DFT results

We ran mBJ on orthorhombic Ga8P7As [#42] and found that its computed direct gap E_g,dir is 2.366 eV.
When rhombohedral Mg4ZnS5 [#166] (on the lattice of Mg4ZnSe5) is calculated with HSE06, the computed direct gap E_g,dir is 2.942 eV and the median energy of optical excitations is 6.826 eV.
When Al4P3Sb [P-4m2] (on the lattice of Al4As3Sb) is calculated with HSE06, the computed direct gap E_g,dir is 1.626 eV.
We ran HSE06 on tetragonal CaTiO3 [I4/mcm] and found that its computed direct gap E_g,dir is 3.836 eV. As measured, CaTiO3 (orthorhombic perovskite, Pnma) has a smallest direct gap of 3.5 eV (Gamma-Gamma, approximate).
We ran DSH on PdSiSe3 [C2/m] (+2% uniaxial strain along [100]) and found that its computed direct gap E_g,dir is 2.475 eV.
We ran r²SCANh on rhombohedral LiSbO3 [#167] and found that its computed direct gap E_g,dir is 3.776 eV.
When rhombohedral Mg2HgZnSe4 [#160] (on the lattice of Mg2HgZnS4) is calculated with r²SCANh, the computed direct gap E_g,dir is 2.003 eV.
When monoclinic LiBi4Nb3O14 [#15] is calculated with GGA-PBEsol, the computed direct gap E_g,dir is 2.785 eV. Experiment gives LiBi4Nb3O14 (C2/c) a band gap of 3.0 eV (UV-visible spectra).
We ran r²SCAN on Ba2HfOS3 [Immm] (+1% biaxial strain in the (001) plane, other dimensions held) and found that its computed direct gap E_g,dir is 2.079 eV.
We ran PBE0-1/3 on LaAg5Te4 [C2/m] and found that its computed direct gap E_g,dir is 1.909 eV.
When tetragonal CsAuBr3 perovskite [I4/mmm] is calculated with r²SCAN, the computed direct gap E_g,dir is 0.682 eV. As measured, it has a band gap of 1.6 eV.
When triclinic Ag2HgGeSOTe2 [#1] (+0.5% biaxial strain in the (001) plane) is calculated with HSE06, the computed direct gap E_g,dir is 0.310 eV.
When monoclinic Au2Cr2O7 [#12] (on the lattice of Ag2Cr2O7) is calculated with r²SCAN (remark: doubtful: the gap is so narrow that the bands may be crossed or inverted), the computed direct gap E_g,dir is 0.334 eV.
When chalcopyrite CdGeAs2 [#122] is calculated with HSE06, the computed direct gap E_g,dir is 0.469 eV. In the lab, it shows a band gap of 0.53 eV.
We ran SCAN+rVV10 on AlN [Fm-3m] and found that its computed direct gap E_g,dir is 6.633 eV. Experimentally, AlN (F-43m) has a smallest direct gap of 5.93 eV (film, spectroscopic ellipsometry).
We ran HSE06 on orthorhombic Mg2Be3Se4Te [#44] and found that its computed direct gap E_g,dir is 2.644 eV.